First-principles data

compound  symmetry  case  functional  remark  result  experimental value
α-cristobalite GeO$_2$  -  -  PET-OMat-S+D3(BJ) (machine-learned potential)  -  atomic volume 15 A^3/atom  GeO2 (P42/mnm): volume = 9.26 Å³/atom (diffraction)
CuAu-type LiBi  -  at 2 GPa  GGA-PBEsol  without LO-TO splitting  highest Γ-point phonon frequency 294 cm-1  -
cubic ZnTiIr$_2$  Fm-3m  -0.8% biaxial strain in the (111) plane  PET-OMAD-S (machine-learned potential)  -  lowest q = 0 optical phonon frequency ν$_{opt}$ (minus sign if imaginary) 166.6 cm-1  -
CsRbPb2F6  P4/mmm  -  GGA-PBEsol  -  conduction-band effective mass 0.44 m_0  -